Computed values

| compound | symmetry | case | theory | remark | average volume per atom [Å3/atom] | lab value |
|---|---|---|---|---|---|---|
| ScGaAl2N4 | P4mm | - | PET-MAD-S 1.6 (machine-learned potential) | - | 9 | - |
| Pt2Al3 | I4/mmm | - | r²SCAN | - | 15 | - |
| CdGaAsTe | R3m | - | GGA-PBEsol | - | 28 | - |
| BaMn2Bi2 | P-3m1 | - | SevenNet-0 (machine-learned potential) | not the ground state | 33 | - |
| Al₂C₂Hf₃Ti | P3m1 | - | r2SCAN+SOC | - | 16 | - |
| Mn4Pd3Pt | P4/mmm | - | GGA-PBEsol | not the ground state | 14 | - |
| F₆KNaSi | P312 | - | SevenNet-0 (machine-learned potential) | - | 16 | F6KNaSi (Pnma): volume 13.94 Å³/atom (diffraction) |
| PdRhY₂ | Fm3̄m | - | vdW-DF3-opt2 | - | 20 | - |
| GeNbTi | Pmm2 | - | r²SCAN | - | 17 | - |
| Mg₃O₈Sb₂ | R3̄m | - | GGA-PBEsol | - | 12 | - |
| GaIn₄P₄Sb | R3m | - | HSE | - | 26 | - |
| Bi₂O₂Te | I4/mmm | -0.8% isotropic strain within the (110) plane | r²SCAN | - | 20 | - |
| ordered Mg₀.₅Hg₀.₅S | R3̄m | under an applied pressure of 2 GPa | GGA-PBEsol | - | 23 | - |
| NZr₃ | P6₃22 | - | r2SCAN+SOC | - | 18 | - |
| Au₄Bi₃Ge₄Sb | P3m1 | - | GGA-PBEsol | - | 23 | - |
| AgInSn | P6₃mc | - | PET-OMat-S (machine-learned potential) | - | 25 | - |